[DFT-r2SCAN] Zr2VO5(PO4) (Aem2) (remark: without LO-TO splitting): highest-frequency Γ mode without LO–TO splitting = 1223 cm⁻¹
[DFT-r2SCAN] Ca2OF2 (P-3m1), temperature: 300: largest eigenvalue of κ_lat (r2SCAN, phonon BTE, T = 300 K) = 5.88 W/mK, direction-averaged phonon thermal conductivity of the isotopically pure crystal at 300 K from the Boltzmann transport equation with r2SCAN = 5.85 W/mK, four-phonon scattering fraction for heat-carrying modes at 300 K from the Boltzmann transport equation with r2SCAN = 10 %, mean free path above which phonons carry half of the heat at 300 K (Boltzmann transport, r²SCAN) = 10.8 nm
[DFT-r2SCAN] Li4(BH4)(NH2)3 (I2_13): high-frequency relative permittivity = 2.53, lowest zone-centre optical mode frequency = 100 cm⁻¹, frequency of the highest optical mode at the Γ point (LO–TO splitting included) = 3497 cm⁻¹, mean infrared-active phonon frequency = 276 cm⁻¹
[r²SCAN, for the best-conducting or the mean polarisation] PtCdSn (R-3m): lowest plasmon energy (best-conducting or mean polarization) = 12.29 eV
[DFT-r2SCAN] TaIr (Pmma): hyperbolic bandwidth = 0.00 eV, CIELAB chroma = 1, L* colour parameter = 77, a* = 0.00, b* component in CIE L*a*b* color space = 0.00, minimum plasma energy over polarizations = 4.47 eV
[r²SCAN+rVV10] TiOF (P4/mmm): minimum plasma energy over polarizations = 1.63 eV, solar absorption efficiency of a flat surface = 29 %, quasi-static Q_LSPR (−ε_1/ε_2) at 633 nm = 5.69, reflectivity at 633 nm = 62 %, polarization contrast in reflectance at 633 nm = 80 points
[HSE06 with spin-orbit coupling] PbGe3S4 (Pm): difference between the direct and fundamental band gaps (HSE06+SOC) = 0.54 eV, decrease in the HSE06 bandgap on including SOC = 0.32 eV
[DFT-HSE06] Li2ZrP2 (P-3m1): calculated energy band gap = 0.1 eV
[DFT-r2SCAN] Cs3Ta(O2)4 (I-42m) (remark: without LO-TO splitting): highest-frequency Γ mode without LO–TO splitting = 898 cm⁻¹; vs observed: highest zone-centre phonon 830 cm⁻¹ (powder, room-temperature Raman)
[r²SCAN+rVV10] TlPbSF (R3m): formation energy = -1.3 eV per atom
[DFT-r2SCAN] YBr4O(ClO2) (Pc): high-frequency relative permittivity = 4.09
[DFT-r2SCAN] CaNiAsH2 (P-6m2): calculated energy band gap = 0.0 eV
[DFT-HSE06] SrCaSi (Pnma): calculated minimum direct energy gap = 0.86 eV, density = 2.55 g/cm3, signed distance to the hull of all other phases (positive above) = 57 meV/atom
[DFT-HSE06] BiHg2BeF7 (P-1): magnetic moment per atom = 0.0 μB/atom
[DFT-r2SCAN] Li10Hf2MoN8 (C2/m): magnetic moment per atom = 0.0 μB/atom
[r²SCAN+rVV10] CuSe2Cl (P2_1/c): formation energy = -0.4 eV per atom
[DFT-r2SCAN] Na2HgO2 (I4/mmm): formation energy = -1.2 eV per atom
[DFT-r2SCAN] Zn2SnGeN4 (Pmn21): formation energy = -0.2 eV per atom
[DFT-r2SCAN] CaSc2GaC (P4/mmm): density = 3.52 g/cm3, signed distance to the hull of all other phases (positive above) = 194 meV/atom, E_coh = 4.56 eV per atom, density of states at the Fermi level = 0.77 per eV per atom
[optB86b-vdW] HgZnO2 (P-4m2): V/N = 15 A^3/atom
[DFT-r2SCAN] AcGa2H (P3m1): magnetic moment per atom = 0.0 μB/atom
[optB86b-vdW] SrCaN (R3m): formation energy = -0.8 eV per atom
[DFT-r2SCAN] Zr3In2Pb3C2 (R-3m): hyperbolic bandwidth = 0.00 eV, CIELAB chroma = 2, L* colour parameter = 85, a* = -2, b* component in CIE L*a*b* color space = 0.00, minimum plasma energy over polarizations = 2.60 eV
[DFT-r2SCAN] Ba2Ag3Ge5 (P-4m2): formation energy = -0.3 eV per atom